First-principles data

[hybrid DFT (HSE06)] Cd5S3SeTe [Imm2]: calculated bandgap energy = 1.3 eV
[DFT (r2SCAN)] Sc4HfZrCo6 [I4/mmm]: calculated bandgap energy = 0.0 eV
[DFT (PBEsol)] Y2SiTe [I41/amd]: calculated bandgap energy = 0.0 eV
[hybrid DFT (HSE06)] MgLaSn [I4/mmm]: calculated bandgap energy = 0.0 eV
[TPSS] hexagonal palladium monotelluride, (0001)-plane biaxial strain: +0.5%: calculated bandgap energy = 0.0 eV; vs lab value: unstrained PdTe (NiAs type, P63/mmc): band gap 0 eV (a metal, no gap)
[hybrid DFT (HSE06)] AgZnGa6 [P4/mmm]: calculated bandgap energy = 0.0 eV
[PBEsol+DMFT] Nb4CN3 [P2/m]: calculated bandgap energy = 0.0 eV
[HISS] TaVCu6Zn4 [I4/mmm]: calculated bandgap energy = 0.0 eV
[HSE12] zinc blende magnesium telluride, +1% [001] uniaxial strain: calculated bandgap energy = 3.5 eV; vs lab value: unstrained MgTe (F-43m): band gap 3.5 eV (quoted in the Experimental column of Table 1)
[OFR2] Ca2Ni3 [P-3m1], at the lattice parameters of Sr2Ni3: calculated bandgap energy = 0.0 eV
[MS-B86bl] SrYAl4 [I-4m2]: calculated bandgap energy = 0.0 eV
[hybrid DFT (HSE06)] hexagonal zinc telluride [P63mc], [11-20], [0001] shear strain component = +3.6%: calculated bandgap energy = 2.2 eV; vs lab value: ZnTe (P63mc): band gap 2.3 eV (nanostructure, micro-photoluminescence of single nanowires at room temperature)
[hybrid DFT (HSE06)] SiGe2 [Pnnm]: calculated bandgap energy = 0.0 eV
[WC] K2SbO3F [I4mm]: calculated bandgap energy = 1.2 eV
[hybrid DFT (HSE06)] Ca2SiF8 [C2/m], at the lattice parameters of Sr2SiF8: calculated bandgap energy = 8.8 eV
[hybrid DFT (HSE06)] Zn2TiPbO6 [R3]: calculated bandgap energy = 3.4 eV
[PBEsol+D3(BJ)] Cd2AgAlTe4 [I-42m]: calculated bandgap energy = 0.8 eV
[AM05] Ba3La4O9 [R3]: calculated bandgap energy = 3.0 eV
[HISS] HfRh2Ga [I4/mmm]: calculated bandgap energy = 0.0 eV
[hybrid DFT (HSE06)] Cd3Mn3Se4Te2 [P3m1], at the lattice parameters of Mg3Mn3Se4Te2: calculated bandgap energy = 0.8 eV
[hybrid DFT (HSE06)] Ta3Nb4 [I4/mmm]: calculated bandgap energy = 0.0 eV
[QSGW] yttrium selenide fluoride [P63/mmc]: calculated bandgap energy = 3.5 eV
[DFT (r2SCAN)] Cs3KH4 [Pm-3m]: calculated bandgap energy = 1.9 eV
[DFT-LDA] Ba2GaTaO6 [Fm-3m]: calculated bandgap energy = 3.9 eV
[hybrid DFT (HSE06)] V3N [P6322]: calculated bandgap energy = 0.0 eV; vs lab value: V3N (phase not stated): band gap 0 eV (metallic, no gap)
[evGW@r2SCAN] MgSnBr6 [R-3]: calculated bandgap energy = 3.5 eV
[DFT (PBEsol)] rock salt calcium monoselenide: calculated bandgap energy = 1.9 eV; vs lab value: band gap 3.85 eV (NaCl structure, 2 K, indirect, X-Gamma)
[HISS] MgMnPd4Au2N2 [I4/mmm] (remark: not the ground state): calculated bandgap energy = 0.0 eV
[DFT (r2SCAN)] NaGeO6I [P312]: calculated bandgap energy = 3.3 eV
[hybrid DFT (HSE06)] SrHgF4 [P4/mmm]: calculated bandgap energy = 4.2 eV
[MS-B86bl] Ca2Ge3 [C2/m]: calculated bandgap energy = 0.0 eV
[HISS] Ta3Nb5Au2 [Amm2]: calculated bandgap energy = 0.0 eV